Task: estimate the r2SCAN result for chromium diboride (CrB2) in P63/mmc (remark: the magnetic order is undecided).
Answer: net magnetic moment 0.00 μB/atom

Task: estimate the r²SCAN, without spin-orbit coupling, over all directions result for ZnBeS2 in Pmn21.
Answer: mean electron effective mass 0.41 m_e

Q: What does r²SCAN+rVV10 give for Cs8Pb7HgBr24 in P-1?
A: The density is 4.99 g/cm³, the energy above competing phases is 17 meV/atom and the cohesive energy is 3.04 eV/atom.

Task: estimate the a learned potential, on slabs that it relaxed and DFT didn't result for RePt2 in P-3m1 (face: (0 0 1)).
Answer: mean surface energy of the equilibrium shape, from slabs that a learned potential relaxed and DFT didn't 2.51 J/m², share of the equilibrium shape on its main form of face, from slabs that a learned potential relaxed and DFT didn't 38 %, flatness of the equilibrium shape, from slabs that a learned potential relaxed and DFT didn't 1.14, elongation of the equilibrium shape, from slabs that a learned potential relaxed and DFT didn't 1, sphericity of the equilibrium shape, from slabs that a learned potential relaxed and DFT didn't 0.92 and share of the equilibrium shape on {001}, from slabs that a learned potential relaxed and DFT didn't 26 %

Q: What does r2SCAN give for the (100) surface of Y3Pd2 in P4/mbm?
A: The work function is 3.13 eV.

Task: estimate the HSE06+D3 result for Sm2Mg2NiCuBi4 in P3m1 (remark: 4f levels left out).
Answer: calculated band gap 0.20 eV

Q: What does HSE06 give for LiCuZnGeS4 in I-4?
A: The calculated least direct gap is 2.88 eV and the calculated band gap with spin-orbit coupling is 2.87 eV.

Task: estimate the r2SCAN result for the (11-26) surface of Sc5Hf2Ta3Os10 in R-3m.
Answer: surface energy 3.04 J/m2

Task: estimate the r2SCAN result for Cu23O12 in P222.
Answer: volume 12.5 Å³/atom

Task: estimate the r2SCAN result for the (001) surface of CsGa(NH2)F3 in P212121.
Answer: ionization energy 6.17 eV

Task: estimate the HSE06 result for WPN in Pnma.
Answer: formation energy -0.36 eV/atom

Task: estimate the r2SCAN result for the (01-12) surface of Y2Ru3Ir in R-3m.
Answer: surface energy 2.08 J/m2

Q: What does HSE06 give for TlBa2ReO6 in P21/c?
A: The calculated least direct gap is 2.46 eV.

Task: estimate the r2SCAN result for Sc4TaC4Br in P63/mmc.
Answer: formation energy -0.93 eV/atom

Q: What does r2SCAN give for the (105) surface of SmRh2Si2 in I4/mmm?
A: The surface energy is 1.74 J/m2.

Task: estimate the r2SCAN result for CoAl32N31 in P-43m.
Answer: net magnetic moment 0.00 μB/atom

Task: estimate the r²SCAN+rVV10 result for HgPtO2 in P63/mmc.
Answer: density 11.22 g/cm³, energy above competing phases 146 meV/atom, cohesive energy 3.56 eV/atom and states at Fermi level 0.31 per eV per atom

Task: estimate the r2SCAN result for RbTl3Cr2V2Cl10F2 in P1.
Answer: volume 24.7 Å³/atom

Q: What does r²SCAN+rVV10 give for Ti3Te2S4 in P-3m1?
A: The net magnetic moment is 0.00 μB/atom.

Q: What does the study of adsorption in HSE06 (starting from r²SCAN's structures) give for the (100) surface of rutile titanium(IV) oxide in P42/mnm (slab: large)?
A: The adsorption energy of OH by HSE06 is 2.21 eV.

Task: estimate the r2SCAN result for Ti3Ge in I4/mmm.
Answer: volume 16.2 Å³/atom

Task: estimate the r2SCAN result for the (100) surface of Mg4Rh7As6 in Im-3m.
Answer: surface energy 1.42 J/m2

Task: estimate the r²SCAN+rVV10, harmonic result for TlPa3O8 in R-3m.
Answer: lowest optical phonon at Γ (negative if imaginary) by r2SCAN 36 cm⁻¹, highest phonon at Γ without the LO shift by r2SCAN 798 cm⁻¹, lowest phonon among the waves that double the cell (negative if imaginary) by r2SCAN 22 cm⁻¹, most imaginary phonon (negative, or 0 if there is none) by r2SCAN 0 cm⁻¹, top of the phonon spectrum by r2SCAN 799 cm⁻¹ and mean phonon frequency by r2SCAN 296 cm⁻¹

Q: What does r2SCAN give for tungstia (WO3) in Cc?
A: The shear modulus is 41 GPa and the Young's modulus is 109 GPa.

Task: estimate the BEEF-vdW, on RPBE's structures result for the (10-116) surface of Ag4ScSn3Te8 in R-3m.
Answer: adsorption energy of H by BEEF-vdW 0.22 eV, adsorption energy of CO by BEEF-vdW -0.58 eV and adsorption energy of H less that of CO by BEEF-vdW 0.80 eV

Task: estimate the r²SCAN+rVV10 result for the (11-20) surface of Rh2SbTe in P-6m2.
Answer: work function 4.89 eV

Q: What does HSE06 give for zincospiroffite (Zn2Te3O8)?
A: The calculated band gap is 4.78 eV.
As measured, it has a band gap of 3.75 eV (single crystal, optical absorption).

Q: What does r²SCAN+rVV10 give for Sr2NiBON in P4/nmm?
A: The bulk modulus is 111 GPa.

Task: estimate the r²SCAN+rVV10 result for RbGaC9Te2 in P21/c.
Answer: volume 18.9 Å³/atom

Task: estimate the r²SCANh result for CaAg2V4O12 in P4/nbm.
Answer: volume 14.0 Å³/atom

Q: What does HSE06+D3 give for famatinite-type InGa3P4?
A: The calculated band gap is 2.25 eV.

Task: estimate the r²SCANh result for ScIn3O6 in R-3.
Answer: calculated least direct gap 3.60 eV, calculated band gap with spin-orbit coupling 3.37 eV, density 6.34 g/cm³ and energy above competing phases 50 meV/atom